crystal  space group  case  lab value  functional  remark  result
wurtzite cadmium oxide  P6_3mc  (10-10) facet, 15.5-Å-thick slab  bulk CdO (Fm-3m): smallest direct gap = 2.3 eV (approximate)  r²SCAN  -  computed E_g^dir 0.351 eV
tetragonal Zr2Fe  I4/mcm  (101) facet, 10.4-Å-thick slab  -  WC  doubtful: it includes the strain energy of another functional's geometry  surface energy σ 2.1 J m-2
HfZrC2  R-3m  (10-10) surface, 3.8 Å film  -  PET-OMat-S (machine-learned potential)  -  surface energy σ 2.7 J m-2
griceite (lithium fluoride)  -  sulfur atom occupying a fluorine lattice site, substitution level 1/27  -  SevenNet-l3i5 (machine-learned potential)  -  ΔE_sub 6.4 eV
orthorhombic ZrTi2N3  Immm  -  -  PET-OMAD-S (machine-learned potential)  -  bulk modulus B_0 258 GPa
rhombohedral vanadium(III) chloride (VCl3)  R-3  free-standing 2D crystal, 1-layer slab  -  r²SCAN  -  ionization potential (IP) 6.5 eV
monoclinic W2Mo2S5Se3  Pm  neutral sulfur antisite on the molybdenum site (next to 5 S and 1 Se), calculated in a cell of 24 atoms  -  GFN1-xTB (tight binding)  -  computed widest DOS gap near the Fermi level E_F 0.550 eV; computed energy of the lowest unoccupied state relative to the highest occupied state 0.237 eV
trigonal RuCoNi  P3m1  -  -  GGA-PBEsol  -  volume per atom 12 Å³/atom
rhombohedral MgZn2O3  R3  aluminum atom occupying a zinc lattice site (site 2 of 2), substitution level 1/8  MgZn2O3 (alloy, P63mc): band gap = 3.99 eV (film, optical transmission)  GGA-PBEsol  -  computed widest DOS gap near the Fermi level E_F 1.325 eV; computed energy of the lowest unoccupied state relative to the highest occupied state 0.000 eV
trigonal MgCd2Zn3S3Se3  P31m  -  -  GGA-PBE  -  bulk modulus B_0 53 GPa
monoclinic TaNbC2  C2/m  (010) facet, 6.3-Å-thick slab  -  r²SCAN  -  surface energy σ 3.3 J m-2
alpha-ZrSi  Pnma  (100) surface, 6.9 Å film  -  PET-MAD-S 1.6 (machine-learned potential)  -  surface energy σ 2.6 J m-2
TiAs  P63/mmc  (11-20) surface, 5.4 Å film  -  PET-OMat-S (machine-learned potential)  -  surface energy σ 1.3 J m-2
LaY  P63/mmc  (10-10) surface, 9.6 Å film  -  r²SCAN  -  density of electronic states g(E) within roughly 0.2 eV on either side of the Fermi level 1.794 states/eV per atom
orthorhombic zirconium titanate (ZrTiO4)  Pmc2_1  -  -  GGA-PBEsol  -  lattice parameter a 3.853 angstrom; unit-cell edge length b 9.356 angstrom; cell parameter along the c axis 6.125 angstrom
trigonal Ga5AlP6  P3m1  neutral phosphorus monovacancy (site 5 of 6), 48-atom simulation cell, with respect to the elemental phases  -  GGA-PBEsol  doubtful: it includes the strain energy of another functional's geometry  formation enthalpy 3.2 eV
tetragonal Cu2OSe  P-4m2  fluorine atom occupying an oxygen lattice site, 25% F substitution  -  GGA-PBE  -  density of electronic states g(E) within roughly 0.4 eV on either side of the Fermi level 0.416 states/eV per atom
K4BiSbO5  Amm2  -  -  optB88-vdW  -  E_f -1.6 eV/atom
orthorhombic Mg2Cu  Fddd  -  volume = 18.22 Å³/atom (diffraction)  GGA-PBEsol  -  volume per atom 18 Å³/atom
orthorhombic BaSrTiVO6  Pmmm  -  -  revTPSS  -  density of electronic states g(E) within roughly 0.4 eV on either side of the Fermi level 0.222 states/eV per atom; spin polarisation in the vicinity of the Fermi level 82.90 %
trigonal Ga3AsSb2  P3m1  (11-20) facet, 6.3-Å-thick slab  -  GGA-PBE  -  ionization potential (IP) 4.6 eV
Mg3WO6  P21/c  -  -  HSE06@PBE  -  computed band gap E_g 5.0 eV
SO6I2  C2/c  -  -  PBE+D3(BJ)  -  average interlayer distance d 4.120 angstrom
monoclinic BiSbSeTe2  P2_1/m  free-standing 2D crystal, 2-layer  -  r²SCAN+D3(BJ)  -  nearest-neighbor distance averaged over all atoms 2.964 angstrom; thickness between the outermost atoms 17.40 angstrom; average interlayer distance d 10.25 angstrom
monoclinic LaLu5Sc2O12  Cm  -  -  r²SCAN  doubtful  hole conductivity effective mass (directional harmonic mean) 2.355 m0
Li8PbO6  R-3  neutral Li interstitial, 30-atom cell, from the pure elements  -  GGA-PBEsol  -  formation enthalpy -0.1 eV
hexagonal Ti3CrMo2N6  P-6  -  -  GGA-PBEsol  -  E_f -1.1 eV/atom
hexagonal diamond silicon  P6_3/mmc  (0001) facet, H-passivated thin film, t = 9.5 Å  bulk Si (phase not stated): smallest direct gap = 3.4 eV (4 K)  WC  -  computed E_g^dir 1.341 eV
orthorhombic NbMoSi4  Cmmm  -  -  GGA-PBEsol  -  density of electronic states g(E) within roughly 0.2 eV on either side of the Fermi level 0.286 states/eV per atom
tetragonal IrCoNiAl3  P4mm  neutral cobalt monovacancy, 24-atom simulation cell, with respect to the elemental phases  -  GGA-PBEsol  -  formation enthalpy 1.1 eV
tetragonal LaOBiTe2  P4/nmm  (110) facet, 4.2-Å-thick slab  -  MACE-MPA-0 (machine-learned potential)  doubtful: the cells may differ in a second way, such as a distortion that only some of them made, so their differences needn't come from the stated change  surface energy σ 0.3 J m-2
GeCr2SiTe6  R3  Sn substituting for Cr (site 1 of 2), 1 in 6  -  rev-vdW-DF2  -  computed energy of the lowest unoccupied state relative to the highest occupied state 0.000 eV